{"formula": "ε-indium monoselenide", "sg": "No. 187", "case": "neutral vacant selenium site (VSe) (site 1 of 2), supercell size: 32 atoms", "xc": "PBE+D4", "calculated widest gap near the Fermi level [eV]": 0.366, "calculated gap between filled and empty levels [eV]": 0.366, "observed": "undoped InSe (P-6m2): band gap 1.31 eV (4 K, near-band-edge photoluminescence peak)"}
{"formula": "Ca2VN3", "sg": "No. 15", "case": "(001)-oriented surface, slab thickness = 17.2 Å", "xc": "PBE0", "electron affinity [eV]": 2.06}
{"formula": "Na3I2Br", "sg": "No. 187", "xc": "PET-OMat-S (machine-learned potential)", "volume [Å³/atom]": 32.7}
{"formula": "ordered SnS0.5Se1.5", "sg": "No. 7", "case": "2D sheet, layer count 2", "xc": "r2SCAN+D3(BJ)", "remark": "doubtful", "mean electron effective mass [m_e]": 0.33}
{"formula": "Ca3SnH2", "sg": "No. 63", "xc": "PET-OMat-S (machine-learned potential)", "volume [Å³/atom]": 22.2, "observed": "volume 21.93 Å³/atom (296 K, diffraction)"}
{"formula": "MgGeO3 (magnesium metagermanate)", "sg": "No. 12", "case": "(001)-oriented surface, slab thickness = 11.8 Å", "xc": "GGA-PBE", "ionization energy [eV]": 6.98}
{"formula": "zinc blende ZnS", "case": "(110)-oriented surface, slab thickness = 9.6 Å", "xc": "GGA-PBE", "calculated smallest direct gap [eV]": 2.343, "observed": "bulk ZnS (sphalerite, F-43m): band gap 3.6 eV (at Γ)"}
{"formula": "MgZnGe2O6", "sg": "R3", "case": "In substituting for Ge (site 1 of 2), 1 in 8", "xc": "LDA", "calculated widest gap near the Fermi level [eV]": 2.842, "calculated gap between filled and empty levels [eV]": 0.000}
{"formula": "Co4Ag3Pd", "sg": "No. 166", "xc": "GGA-PBEsol", "net magnetic moment [μB/atom]": 0.90}
{"formula": "ordered GaAs0.5Sb0.5", "sg": "No. 25", "case": "tin at the arsenic position (SnAs) (site 1 of 2), site fraction 1/6", "xc": "GGA-PBE", "lattice constant a [Å]": 4.256, "lattice constant b [Å]": 12.88, "lattice constant c [Å]": 6.001, "mean distance from the doped site to its 4 nearest neighbours [Å]": 2.639, "change in volume per atom [%]": 1.919}
{"formula": "NiAl6", "sg": "No. 166", "xc": "GGA-PBEsol", "volume [Å³/atom]": 15.0}
{"formula": "Cu2GaAlO4", "sg": "C2/m", "case": "neutral Al vacancy, under +2.4% of biaxial strain in the (10-10) plane, 32-atom cell", "xc": "LDA+U", "net spin moment of the cell [μB]": 3, "largest spin moment on one atom [μB]": 0.323}